| compound | space group | experimental value | functional | result |
|---|---|---|---|---|
| Ni4B3 | C2/c | - | r²SCAN | ⟨q_Bader⟩(Ni) 0.17 e; ⟨q_Bader⟩(B) -0.22 e |
| CeAgI6 | P-1, No. 2 | - | r2SCAN+rVV10 | volume 40.5 Å^3/atom |
| K3BrF2 | Immm | - | r2SCAN+rVV10 | electron DOS mass mde 0.48 m0; NC (300 K) 8.4e+18 cm⁻³; ΔE to next CB 1.76 eV; effective mass of holes 1.9 m0; hole DOS mass mdh 4.3 m0; 300 K effective density of valence-band states NV 2.3e+20 cm⁻³ |
| La8GeSe3S4 | R-3m, No. 166 | - | r2SCAN+rVV10 | maximum ρλ over the transport axes 28.6 ×10⁻¹⁶ Ω m² |
| YAg2CuF8 | P-1, No. 2 | - | r2SCAN+U | per-atom electron population of the occupied F(2p) states 5.6; occupied F 2p band centre relative to EF -3.92 eV |
| alpha-AgAlO2 | - | band gap = 3.2 eV (3-layer polytype, powder, diffuse reflectance) | HSE | calculated minimum direct band gap 4.16 eV; calculated Eg (with SOC) 2.79 eV |
| Ca2Au5Ga3 | P-4m2, No. 115 | - | r²SCAN | imaginary dielectric function ε2 (interband only) at 0.5 eV 52; imaginary dielectric function ε2 (interband only) at 0.75 eV 34; imaginary dielectric function ε2 (interband only) at 1 eV 50; imaginary dielectric function ε2 (interband only) at 1.25 eV 34; imaginary dielectric function ε2 (interband only) at 1.5 eV 22; imaginary dielectric function ε2 (interband only) at 2 eV 13 |
| CaCuGe2O6 | C2/c, No. 15 | - | r²SCAN | convex hull distance ΔE_hull 71 meV/atom; cohesion energy 4.99 eV per atom; density 4.35 g/cm^3 |
| Pd4Pt2Au3 | C2/m, No. 12 | - | r²SCAN | ratio of absorption cross-section to particle volume for a small sphere suspended in water at wavelengths of 400 to 700 nm 17 μm²/μm³; ratio of absorption cross-section to particle volume for a small sphere suspended in water at wavelengths of 700 to 1350 nm 3.3 μm²/μm³ |
| InGeSbO6 | P4_2nm, No. 102 | - | HSE | calculated band gap Eg 2.64 eV |
| RbNaCaCl4 | Imma, No. 74 | - | r2SCAN+rVV10 | b-axis hole mass mh,b 3.9 m0; hole effective mass along c 4.2 m0; hole mass along the a-axis 5.7 m0 |
| Ba2Pd5Ge4 | Fmmm, No. 69 | - | r²SCAN | mean Bader atomic volume of barium 26.7 Å^3; mean Bader atomic volume of palladium 21.3 Å^3; mean Bader atomic volume of germanium 18.9 Å^3 |